Formula & Symmetry & Case & Functional & Remark & Result & experimental value \\
\hline
CaMg2Bi2 & P-3m1 & -1.5% uniaxial strain along [0001] & DFT-r2SCAN & - & effective mass of electrons 0.30 m₀ & - \\
Cr3O & P-31c & - & WC & - & density of states N(E) averaged over approximately EF ± 0.4 eV 1.119 states/eV per atom & - \\
Fe3C2 & Pnma & - & DFT-PBE & - & computed energy gap 0.00 eV & - \\
SbSI & Pnma & +1.5% shear strain between [010] and [100] & PBE+D3(BJ) & - & effective mass of electrons 0.33 m₀ & - \\
IrCu2Al6 & P2/m & at 4 gigapascals & DFT-r2SCAN & - & unit-cell parameter a 5.016 angstrom; lattice parameter b 4.173 angstrom; cell length c 6.829 angstrom; mass per unit volume 5.609 g/cm³; average nearest-neighbor distance 2.474 angstrom; minimum distance from Al to its nearest neighbors 2.444 angstrom & - \\
2H-SnS2 & P-3m1 & +0.5% uniaxial strain along [1-100] & PBE+D3(BJ) & - & lowest zone-centre optic mode frequency (negative when imaginary) 197.3 cm⁻¹ & - \\
Ta4VC5 & I4/mmm & uniaxial strain ∥ [100]: +3% & DFT-PBE & - & cell volume per atom 11.1 Å^3/atom & - \\
MgSc4CdAl2 & R-3m & biaxial ε∥ = -1%, (10-10) plane & PET-OMat-S (machine-learned potential) & - & cell volume per atom 20.6 Å^3/atom & - \\
Bi2VPO8 & I-4 & - & DFT-PBE & - & effective mass of electrons 2.23 m₀ & - \\
In4AlN5 & I4/mmm & - & SevenNet-0 (machine-learned potential) & - & heat of formation 0.06 eV atom⁻¹ & - \\
K4PbP2 & R-3m & - & SCAN & doubtful: it includes the strain energy of another functional's geometry & heat of formation -0.21 eV atom⁻¹ & - \\
Ba3Si & P63/mcm & - & PBE+D3(BJ) & - & bulk modulus K 8 GPa & - \\
AuNiPdSn & P3m1 & - & DFT-PBEsol & - & unit-cell parameter a 3.096 angstrom; cell length c 7.974 angstrom; mass per unit volume 12.06 g/cm³; average nearest-neighbor distance 2.593 angstrom & - \\
YRu3Si2 & P6/mmm & biaxial ε∥ = -0.5%, (11-20) plane & DFT-PBEsol & - & unit-cell parameter a 5.476 angstrom; cell length c 3.595 angstrom; mass per unit volume 7.934 g/cm³; average nearest-neighbor distance 2.521 angstrom; minimum distance from Y to its nearest neighbors 3.150 angstrom; maximum first-shell Y–neighbour separation r_max 3.595 angstrom & - \\
ordered Mg0.5Cd0.5Te & Cm & - & r²SCAN+rVV10 & - & heat of formation -0.77 eV atom⁻¹ & - \\
AlSb & Cm & started as P1 & DFT (LDA) & - & cell volume per atom 22.6 Å^3/atom & AlSb (F-43m): volume = 28.86 Å³/atom (diffraction) \\